crystal & space group & system & theory & remark & result & lab value \\
\hline
tetragonal VP & I4$_1$md, #109 & - & BEEF-vdW & - & volume 13.3 Å^3/atom & VP (P63/mmc): volume = 13.62 Å³/atom (diffraction) \\
rhombohedral AuPtLaAg & R3m, #160 & - & DFT-PBEsol & - & θ$_D$ from the mean sound velocity 181.0 K & - \\
trigonal SnTi$_2$Sr$_3$O$_9$ & P-3m1, #164 & uniaxially strained by -1.2% along [11-20] & DFT-PBEsol & without LO-TO splitting & highest optical phonon frequency at Γ 832 cm⁻¹ & - \\
In2PbICl5 & P1 & - & DFT (r2SCAN) & - & polycrystalline shear wave velocity 1.065 km/s; θ$_D$ from the mean sound velocity 112.4 K & - \\
HfTa2NbC4 & Pmmm & - & DFT (r2SCAN) & - & N(E) within ~0.2 eV of E$_F$ 0.299 states/eV per atom & - \\
CsKBaMnBr6 & P3m1 & - & B1WC & - & largest local spin magnetic moment μ$_{spin}$ 4.525 Bohr magnetons & - \\
cubic Kr & Pm-3n, #223 & - & vdW-DF2 & - & volume 48.8 Å^3/atom & - \\
tetragonal CoLuC & P4$_2$/mmc, #131 & - & hybrid DFT (HSE06) & - & net spin moment 0.65 Bohr magnetons per atom & - \\
orthorhombic Ti$_2$HfO & Cmmm, #65 & - & PBEsol+DMFT & - & largest screened d-shell local moment in the paramagnetic phase 0.089 Bohr magnetons; maximum equal-time d-shell moment 1.589 Bohr magnetons; mass enhancement factor 1.140 & - \\
NaFeSe3 & R-3 & - & LDA+U & - & net spin moment 0.00 Bohr magnetons per atom & - \\
tetragonal ScSbSe & P4/nmm, #129 & uniaxially strained by +3% along [001] & DFT (LDA) & - & volume 23.3 Å^3/atom & - \\
monoclinic Sn$_4$AsSbBr$_2$ & P2/m, #10 & - & DFT-PBEsol & - & frequency of the lowest Γ-point optical mode (negative values denote imaginary frequencies) 32.63 cm⁻¹ & - \\